Calculated properties

Task: estimate the PBEsol result for CrFe5Ir2N2 (I4/mmm, tetragonal) (remark: doubtful).
Answer: spin polarisation near the Fermi level -21.48 %, shear modulus (Hill average) 140.1 GPa, Young's modulus (Hill average) 351.3 GPa, highest zone-centre vibration of the computed cell 701.2 cm⁻¹, largest spin moment on one atom 1.962 μB and Poisson's ratio (Hill average) 0.254

Q: What does optB88-vdW give for Rh2PtNiAl4 (R-3m, rhombohedral)?
A: The density of states within about 0.2 eV of the Fermi level is 0.584 states/eV per atom.

Q: What does r2SCAN give for Li3MoO3F3 (R3, rhombohedral) ((0001) biaxial strain, ε = +2%)?
A: The calculated smallest direct gap is 4.567 eV.

Q: What does LDA give for C2HgN2S2 (C2/m, monoclinic) (under 2 GPa pressure)?
A: The calculated smallest direct gap is 2.398 eV.

Task: estimate the PBEsol result for NbGa3 (I4/mmm) (+0.8% uniaxial strain along [001]) (remark: doubtful).
Answer: Drude plasma energy (mean over directions) 2.312 eV and Drude plasma energy (along c) 2.455 eV

Q: What does PBEsol give for Zr2PdZn3In2 (P-4m2, tetragonal) (using the Zr2PdCu3In2 cell parameters)?
A: The density of states within about 0.2 eV of the Fermi level is 0.416 states/eV per atom.

Task: estimate the PBEsol result for Pd2PtTe6 (R-3).
Answer: density 9.008 g/cm³, mean distance to the nearest neighbour 2.692 Å, lattice constant a 6.995 Å, lattice constant c 15.31 Å, mean distance from Pd to its 6 nearest neighbours 2.699 Å and mean distance from Pt to its 6 nearest neighbours 2.691 Å

Task: estimate the LDA result for In2O3 (P6_3/mmc, hexagonal).
Answer: lowest optical phonon at the zone centre (negative if imaginary) 67.41 cm⁻¹

Task: estimate the PBEsol result for Ca2PdAgP2 (P-6m2, hexagonal) (using the Ca2PdCuP2 cell parameters) (remark: doubtful).
Answer: resistivity from phonons at 300 K (along c) 4003 μΩ cm

Task: estimate the LDA result for hexagonal CdTe (+4.5% [11-20]/[1-100] shear strain).
Answer: lowest optical phonon at the zone centre (negative if imaginary) 24.55 cm⁻¹

Task: estimate the PET-OMat-S (machine-learned potential) result for Zr2W2C3 (R-3m, rhombohedral) (remark: without LO-TO splitting).
Answer: highest zone-center phonon frequency 653 cm⁻¹

Q: What does HSE06 give for Mg3NCl2I (Pm, monoclinic)?
A: The formation energy is -1.29 eV per atom.

Task: estimate the PET-OMat-S (machine-learned potential) result for Ca3Cd2As4 (C2/m, monoclinic).
Answer: volume 24.7 Å³ per atom

Q: What does r2SCAN give for Sr2CuAgAl4Si2 (C2)?
A: The density is 4.226 g/cm³, the mean distance to the nearest neighbour is 2.681 Å, the lattice constant a is 6.050 Å, the lattice constant b is 10.98 Å, the lattice constant c is 6.046 Å and the β of the conventional cell is 92.18 °.

Task: estimate the r2SCAN+SOC result for NbAg4 (I4/m).
Answer: density of states within about 0.4 eV of the Fermi level 0.770 states/eV per atom

Task: estimate the evGW@r2SCAN result for InGaS2Se (Cmc2_1, orthorhombic).
Answer: calculated band gap 2.83 eV

Q: What does PBEsol give for Fe4AlGe3 (Im-3m, cubic)?
A: The density is 8.528 g/cm³, the mean distance to the nearest neighbour is 2.456 Å, the lattice constant a is 5.671 Å, the mean distance from Al to its 8 nearest neighbours is 2.456 Å and the mean distance from Ge to its 8 nearest neighbours is 2.456 Å.

Task: estimate the r2SCAN result for δ′-NbN (under 5 GPa pressure).
Answer: density of states within about 0.2 eV of the Fermi level 0.176 states/eV per atom, mean Fermi velocity 4.683 10⁵ m/s, shear modulus (Hill average) 222.7 GPa, Young's modulus (Hill average) 552.7 GPa, elastic constant C11 650.0 GPa and elastic constant C12 239.7 GPa
Measurements on NbN (hexagonal epsilon-NbN, P63/mmc) at ambient pressure find a shear modulus of 200.5 GPa (ceramic, 300 K, ultrasonic interferometry). Measurements on NbN (ε, hexagonal, P63/mmc) at ambient pressure find a Young's modulus of 480 GPa.

Task: estimate the SG4 result for SrMgAgSi2 (I-4m2).
Answer: formation energy -0.39 eV per atom

Q: What does DSH give for InGaP2 (P3m1) (-2.25% uniaxial strain along [1-100], other dimensions held)?
A: The calculated band gap is 1.60 eV.
In the lab, unstrained Ga0.5In0.5P (alloy, F-43m) shows a band gap of 1.9 eV (298 K, direct, random alloy (disordered Ga/In)).

Q: What does r2SCAN+SOC give for V2CuPd5 (I4/mmm, tetragonal)?
A: The density of states within about 0.4 eV of the Fermi level is 0.843 states/eV per atom and the energy of mixing from VCu3 and VPd3 in the P4/mmm structure is -35.52 meV/atom.

Q: What does AM05 give for HfO2 (C2/m, monoclinic)?
A: The lowest optical phonon at the zone centre (negative if imaginary) is 122.7 cm⁻¹.

Task: estimate the revTPSS result for Ti3MoCu2 (P-3m1, trigonal).
Answer: calculated band gap 0.00 eV

Q: What does CAM-B3LYP give for Rb2SeO2F4 (I4/m, tetragonal) (using the Rb2TeO2F4 cell parameters)?
A: The calculated band gap is 8.41 eV.